Simulation summary

Within HSEsol, the (111) face of RhNi3 (Pm-3m, No. 221) (8.2 Å thick film) (remark: doubtful) is found to have a density of states within about 0.2 eV of the Fermi energy of 0.281 states/eV per atom.
Within PBEsol+SOC, a (110)-oriented slab of CeAl (approx. thickness 9 Å, Y instead of the outermost Ce) is found to have a net magnetic moment μ of 0.27 μ_B/atom.
Within WC, CuO (P4_2/mmc, No. 131) is found to have a density of states within about 0.4 eV of the Fermi energy of 0.575 states/eV per atom.
The (101) surface of VRuAg2 (P4/nmm) (8.6 Å film) was studied in DFT (r2SCAN), where its surface energy per unit area equals 1.86 J m⁻².
Within hybrid DFT (HSE06), the (100) face of SrS3 (P-42_1m, No. 113) (6.7 Å thick film) is found to have a surface energy per unit area of 0.27 J m⁻².
Se substituting for Zn in spinel ZnGa2O4 (Fd-3m) (1 in 4) was studied in PBEsol+D3(BJ), where its calculated ε(lowest unoccupied) − ε(highest occupied) equals 0.523 eV.
The (010) surface of BaAg2Te2 (Pnma) (9.2 Å film) was studied in hybrid DFT (HSE06), where its calculated lowest direct bandgap equals 1.871 eV.
Within r²SCAN+rVV10, LaPt5Sb (P-1, No. 2) is found to have a density of states within about 0.4 eV of the Fermi energy of 0.509 states/eV per atom.
Within HISS, BaAgF5 (P-1) is found to have a calculated lowest direct bandgap of 4.044 eV.
TiCuAgF8 (P3m1) was studied in BLYP, where its net magnetic moment μ equals 0.06 μ_B/atom.
Within DFT (r2SCAN), HfTi5Ga6 (Immm) is found to have an atomic volume of 15.9 A^3/atom.
Within DFT (PBEsol), Nb6WRh (I4/mmm, No. 139) is found to have a minimum optical phonon frequency ω_min at the Γ point (imaginary modes negative) of 125.3 1/cm.
ordered Ta0.2Nb0.8N (Cm, No. 8) was studied in DFT (PBEsol), where its heat of formation equals -1.38 eV/atom.
SrCuGe (P6_3/mmc, No. 194) was studied in N12, where its density of states within about 0.2 eV of the Fermi energy equals 0.773 states/eV per atom.
ordered GeSe0.625S0.375 (Cm, No. 8) was studied in r²SCAN+rVV10, where its atomic volume equals 25.4 A^3/atom.
The (001) face of Mg3WN3 (Cmcm, No. 63) (8.9 Å thick film) was studied in r²SCAN+D3(BJ)-ATM+SOC, where its surface energy per unit area equals 1.30 J m⁻².
Within SevenNet-0 (machine-learned potential), the (101) face of MgSc3Fe2 (P4/mmm, No. 123) (11.9 Å thick film) is found to have a surface energy per unit area of 1.36 J m⁻².
TiTa2Si2 (P4/mbm, No. 127) was studied in PET-OMat-S (machine-learned potential), where its elastic stiffness c44 equals 138.3 GPa, its Poisson's ratio ν_H in the Hill approximation equals 0.242, its longitudinal wave velocity of the polycrystalline aggregate equals 5.876 km/s, its shear sound speed (polycrystalline) equals 3.430 km/s and its θ_D^el equals 453.4 K.
A substitutional As impurity at the N site in SrNiSiN (P4/nmm, No. 129) (substituted fraction x = 1/8) was studied in DFT (r2SCAN), where its unit-cell parameter a equals 3.885 angstrom, its length of lattice vector c equals 8.646 angstrom, its average distance from the dopant site to its nearest neighbor equals 2.244 angstrom and its change in average atomic volume equals 5.338 %.
Within r²SCAN+rVV10, the (010) face of Sc2NiAs (Amm2, No. 38) (7.3 Å thick film) is found to have a surface energy per unit area of 1.86 J m⁻².
The (100) surface of Sc3Pd7 (C2/m) (14.1 Å film) was studied in DFT (r2SCAN), where its average nearest-neighbor distance equals 2.683 angstrom, its film thickness measured between the outermost atomic centers equals 12.40 angstrom and its shortest interatomic distance d_min equals 2.608 angstrom.
Within DFT (r2SCAN), Ti2AgAuZn4 (P4/mmm, No. 123) is found to have a density of states within about 0.4 eV of the Fermi energy of 0.835 states/eV per atom.
Within DFT (PBEsol), the (100) face of VMn2Al5 (I4/mmm, No. 139) (7.6 Å thick film) is found to have a net magnetic moment μ of 0.67 μ_B/atom.
Y3Sc3P2As3Sb (Cm, No. 8) was studied in HISS+SOC, where its atomic volume equals 22.8 A^3/atom.
Within DFT (r2SCAN), Al substituting for Si (site 2 of 3) in SrSi6 (Cmcm) (1 in 36) is found to have a substitution energy of -0.31 eV.
Within hybrid DFT (HSE06), a substitutional Au impurity at the Ag site (site 1 of 2) in Ag3PSe4 (I-42m, No. 121) (substituted fraction x = 1/12) is found to have a calculated width of the largest electronic gap close to E_F of 0.946 eV and a calculated ε(lowest unoccupied) − ε(highest occupied) of 0.946 eV.
A substitutional N impurity at the C site in Sc8C3Se3O (R-3m, No. 166) (substituted fraction x = 1/6) was studied in DFT (r2SCAN), where its unit-cell parameter a equals 6.868 angstrom, its length of lattice vector c equals 18.10 angstrom, its mean dopant-site bond length (CN = 6) equals 2.299 angstrom and its change in average atomic volume equals -0.808 %.
MgZrPdAg (F-43m, No. 216) was studied in DFT (r2SCAN), where its density of states within about 0.2 eV of the Fermi energy equals 0.735 states/eV per atom and its Fermi-surface average of v_F equals 4.272 10⁵ m/s.
When RbZn2BO3Cl2 (R32) is measured, the optical gap is 6.25 eV (UV absorption edge). Within r²SCANh, RbZn2BO3Cl2 (R32, No. 155) is found to have a calculated width of the largest electronic gap close to E_F of 5.210 eV and a calculated ε(lowest unoccupied) − ε(highest occupied) of 5.210 eV.
A neutral Pt vacancy in La2YPt2 (P4/mbm) (30-atom cell) was studied in DFT (PBEsol), where its density of states within about 0.4 eV of the Fermi energy equals 0.988 states/eV per atom.
Within hybrid DFT (HSE06), a substitutional Ti impurity at the Ta site (site 2 of 3) in Ta3Nb2VC6 (P3m1, No. 156) (substituted fraction x = 1/12) (remark: doubtful: the cells may differ in a second way, such as a distortion that only some of them made, so their differences needn't come from the stated change) is found to have a density of states within about 0.4 eV of the Fermi energy of 0.273 states/eV per atom.
In the lab, NiWO4 (P2/c) shows an ordered moment of 2.25 μB (for Ni, by neutron diffraction, on a single crystal). Within AM05, NiWO4 (P2/c) (remark: not the ground state) is found to have a maximum local spin moment of 1.490 μ_B.